Computed values

Crystal & Space group & experimental value & Functional & Bulk elastic modulus [GPa] \\
\hline
tetragonal PdPtS2 & I4_122, #98 & - & PBEsol & 130 \\
Pd5Pt7Zn2Al2 & I-42m & - & PET-OMat-S (machine-learned potential) & 179 \\
In4GaSb5 & Imm2 & - & PET-OMAD-S (machine-learned potential) & 41 \\
monoclinic ordered PbSe0.8Te0.2 & C2/m, #12 & - & PET-OMat-S (machine-learned potential) & 42 \\
monoclinic NaScZn4N4 & P2/m, #10 & - & PBEsol & 131 \\
orthorhombic Mn2Fe3 & Immm, #71 & Mn2Fe3 (alloy, Fm-3m): bulk modulus = 123 GPa (293 K, ultrasonic pulse-echo overlap) & MEAM (force field) & 149 \\
monoclinic GaAlNAs & Pm, #6 & - & PBEsol & 112 \\
cubic CoRu3Si8 & Pm-3m, #221 & - & LDA & 191 \\
rhombohedral SnGeSSe & R3m, #160 & - & PET-OMAD-S (machine-learned potential) & 46 \\
HfZr2N3 & C2/m & - & MACE-MPA-0 (machine-learned potential) & 259 \\
trigonal CeOS & P3m1, #156 & - & PBE+D3(BJ) & 62 \\
trigonal Hf3Se5S & P31m, #157 & - & MACE-MPA-0+D3(BJ) (machine-learned potential) & 36 \\
InGaAlN3 & P21 & - & PET-OMAD-S+D3(BJ) (machine-learned potential) & 175 \\
rhombohedral Cd2NF & R-3m, #166 & - & AM05 & 97 \\
Y2ScInN4 & I-4m2 & - & r²SCAN & 179 \\
monoclinic Hf4Ta3NbRe4 & P2/m, #10 & - & SevenNet-0 (machine-learned potential) & 195 \\
trigonal Sr3ZrTiRuO9 & P3m1, #156 & - & r²SCAN & 181 \\
Te2MoO9 & P-3m1 & - & PET-OMat-S (machine-learned potential) & 174 \\
SnSi3Ge3C & Cm & - & PET-MAD-S 1.6 (machine-learned potential) & 82 \\
monoclinic Co3Ni5Ge5Si3 & Pm, #6 & - & SevenNet-0 (machine-learned potential) & 150 \\
In4AsP2Sb & I-42m & - & PBEsol & 56 \\
cubic SrSnO3 & - & - & rigid-ion Morse (force field) & 155 \\
monoclinic Nb5V2 & C2/m, #12 & - & PET-OMat-S (machine-learned potential) & 169 \\
chernovite-(Y) (YAsO4) & - & bulk modulus = 142 GPa (zircon, powder, 300 K, high-pressure XRD) & SevenNet-l3i5 (machine-learned potential) & 124 \\
monoclinic Mg3Al2Si3N8 & Pm, #6 & - & SevenNet-l3i5 (machine-learned potential) & 171 \\
orthorhombic SiCO4 & C222_1, #20 & - & PBE+D3 & 65 \\
SnGe7 & P-43m & - & CHGNet 0.3.0 (machine-learned potential) & 47 \\
monoclinic Be2CdZnTe3Se & Cm, #8 & - & PBEsol & 55 \\
tetragonal Ba2ZrSnO6 & P4/mmm, #123 & - & rigid-ion Morse (force field) & 166 \\
Li2AgSb & Cmcm & - & PBE & 32 \\
trigonal TaNbN & P3m1, #156 & - & SevenNet-0 (machine-learned potential) & 257 \\
orthorhombic La2Pt3AuSi4 & Amm2, #38 & - & PET-OMat-S (machine-learned potential) & 120 \\